Simulation summary

Al2NP (R3m) (-0.75% biaxial strain in the (0001) plane) was studied in PBE+D3(BJ), where its energy relative to the unstrained cell equals 1.188 meV/atom and its mean in-plane stress, positive in tension equals -1.632 GPa.

Within PET-OMat-S (machine-learned potential), Cu3Co (R-3m, No. 166) is found to have an elastic constant C44 of 48.41 GPa, a Poisson's ratio (Hill average) of 0.330, a longitudinal speed of sound in a polycrystal of 5.077 km/s, a transverse speed of sound in a polycrystal of 2.557 km/s and an elastic Debye temperature of 377.7 K.

RuCaO2Se (P4/mmm, No. 123) (at 15 GPa) was studied in PBE (remark: doubtful), where its spin polarisation near the Fermi level equals 11.72 % and its largest spin moment on one atom equals 0.265 μB.

galena (lead(II) sulfide) was studied in PBEsol, where its highest zone-centre vibration of the computed cell equals 232.9 cm⁻¹.

NiLa2SiO6 (P-1, No. 2) was studied in SevenNet-l3i5 (machine-learned potential) (remark: without LO-TO splitting), where its highest zone-center phonon equals 727 cm⁻¹.

Al3In2Sc2N7 (R3m, No. 160) was studied in SevenNet-0 (machine-learned potential), where its bulk modulus equals 183 GPa.

Within PBE, B3As2Sb (Cc, No. 9) is found to have a volume of 15.4 Å³ per atom.

Within PBE+D3(BJ), ordered InSe0.75S0.25 (P3m1, No. 156) is found to have a bulk modulus of 27 GPa.

Na2AgBi3S6 (C2/m) was studied in PET-MAD-S 1.6 (machine-learned potential), where its lowest optical phonon at the zone centre (negative if imaginary) equals 29.53 cm⁻¹.

Mg3Cd3Zn2O8 (Pmm2) was studied in PBE, where its hole mass (harmonic mean over directions) equals 2.443 m_e.

ordered Sc0.5Al0.5N (Cm, No. 8) (-3% uniaxial strain along [001]) was studied in r2SCAN, where its lattice constant a equals 5.906 Å, its lattice constant b equals 10.18 Å, its lattice constant c equals 4.780 Å, its density equals 3.465 g/cm³, its mean distance to the nearest neighbour equals 1.935 Å and its shortest distance from Sc to its first shell of neighbours equals 2.056 Å.

SnSi3C2Ge2 (Cm, No. 8) (+0.5% biaxial strain in the (001) plane) was studied in r2SCAN, where its energy relative to the unstrained cell equals 0.515 meV/atom and its mean in-plane stress, positive in tension equals 1.161 GPa.

Within PBE, Al2RuBiO6 (R3, No. 146) (on the lattice of BiRuFe2O6) is found to have a magnetic moment of 0.10 μB per atom.

Within PBE+U, V8K2O17 (C2/m, No. 12) is found to have a formation energy of -2.45 eV per atom.

Ni2Ir3CoSi3 (P3m1, No. 156) was studied in PBEsol, where its formation energy equals -0.25 eV per atom.

Within optB88-vdW, NbTaAg2O6 (R3, No. 146) is found to have an electron effective mass of 0.89 electron masses.

Within RPBE, ordered AuCl0.5I0.5 (R-3m, No. 166) is found to have a volume of 26.4 Å³ per atom.

Within PBE, Ti2AlAgO6 (P4/mmm, No. 123) is found to have a volume of 11.3 Å³ per atom.

Within PBEsol, Ta3Al3N8 (Pm, No. 6) is found to have a mean distance from the Ta site to its first shell of neighbours of 1.968 Å.

Within PBEsol, TiGe (F-43m) (on the lattice of PbGe) is found to have a shear modulus (Hill average) of 7.30 GPa, a Young's modulus (Hill average) of 18.84 GPa, an elastic constant C11 of 22.47 GPa, an elastic constant C12 of 11.30 GPa and an elastic constant C44 of 8.73 GPa.

In4TeSeS2 (P3m1, No. 156) was studied in PBE+D3(BJ), where its calculated band gap equals 0.17 eV.

ordered Ge0.25Si0.75O2 (Immm, No. 71) (+4.5% shear strain between [010] and [001]) was studied in HSE06, where its calculated smallest direct gap equals 5.469 eV.

zirconium (Fm-3m, No. 225) was studied in SevenNet-0 (machine-learned potential), where its volume equals 23.5 Å³ per atom. Experiment gives Zr (Im-3m) a volume of 23.72 Å³/atom (diffraction).

half-Heusler SnPtTi (F-43m, No. 216) (-1.5% biaxial strain in the (001) plane) was studied in GW (G0W0@PBE), where its calculated smallest direct gap equals 1.874 eV.

ordered Cd0.5Hg0.5S (P-4m2, No. 115) (-2.25% biaxial strain in the (001) plane) was studied in r2SCAN, where its energy relative to the unstrained cell equals 3.703 meV/atom and its mean in-plane stress, positive in tension equals -1.031 GPa.

Within LDA, rubidium hydroxide (P2_1/m, No. 11) (+0.75% biaxial strain in the (010) plane) is found to have a hole mass (harmonic mean over directions) of 1.652 m_e, an energy relative to the unstrained cell of 0.166 meV/atom and a mean in-plane stress, positive in tension of 0.402 GPa.

Ga3InCu4O8 (P-3m1, No. 164) (-1.5% biaxial strain in the (0001) plane) was studied in PBE, where its lattice constant a equals 3.057 Å, its lattice constant c equals 23.44 Å, its density equals 6.183 g/cm³, its mean distance to the nearest neighbour equals 1.917 Å, its shortest distance from Cu to its first shell of neighbours equals 1.865 Å and its longest distance from Cu to its first shell of neighbours equals 1.871 Å.

hexagonal lithium peroxide (P6_3/mmc, No. 194) (+1.5% biaxial strain in the (0001) plane, other dimensions held) was studied in PBEsol, where its energy relative to the unstrained cell equals 1.933 meV/atom and its mean in-plane stress, positive in tension equals 3.287 GPa.

Within PBEsol, AlGa3In2P6 (Cm, No. 8) is found to have a shortest distance from P to its first shell of neighbours of 2.321 Å and a longest distance from P to its first shell of neighbours of 2.532 Å.

TiZrSiGe (Pmmm, No. 47) (+3% uniaxial strain along [001]) was studied in PET-MAD-S 1.6 (machine-learned potential), where its volume equals 17.3 Å³ per atom.

defect chalcopyrite mercury thiogallate (+1.5% biaxial strain in the (001) plane) was studied in GW (G0W0@PBEsol), where its calculated band gap equals 2.61 eV. As measured, unstrained HgGa2S4 (I-4) has a band gap of 2.84 eV (300 K, same data interpreted as direct gap, unpolarized, optical measurements).

A 2D form of ordered GeSe0.5Te0.5 (+0.5% biaxial strain in its plane) was studied in rev-vdW-DF2, where its calculated band gap equals 0.66 eV.